Calculated properties

[DFT (PBE)] Ho4Mn4In7 [No. 139]: V/N = 22.7 Å³ per atom
[hybrid DFT (HSE06)] Mg3Zn3S5Se [No. 1]: V/N = 21.8 Å³ per atom
[SOGGA] InGa6As6Sb [No. 160], 8 GPa: V/N = 21.8 Å³ per atom
[SevenNet-l3i5 (machine-learned potential)] NbNi8 [I4/mmm], +0.75% biaxial strain in the (100) plane: V/N = 11.6 Å³ per atom
[PET-MAD-S 1.6 (machine-learned potential)] Ag3In5 [No. 47]: V/N = 21.6 Å³ per atom
[DFT (PBEsol)] IrGe [No. 62]: V/N = 15.4 Å³ per atom; vs measured: volume 15.37 Å³/atom (diffraction)
[vdW-DF-cx] Ba2Au3Al4As [P-4m2]: V/N = 22.3 Å³ per atom
[optB88-vdW] 2H-NbS2 [No. 194], +2% axial strain in the [11-20] direction: V/N = 19.6 Å³ per atom
[PBE+U] Co5TlF12 [Cmmm]: V/N = 13.2 Å³ per atom
[DFT (PBEsol)] Sr2LaTaO6 [C2/m], -3% biaxial strain in the (001) plane: V/N = 14.5 Å³ per atom
[DFT (r2SCAN)] LuZnPO [No. 166], +1.2% axial strain in the [0001] direction: V/N = 15.9 Å³ per atom
[r²SCAN+rVV10] C7H10Se5 [No. 1]: V/N = 12.9 Å³ per atom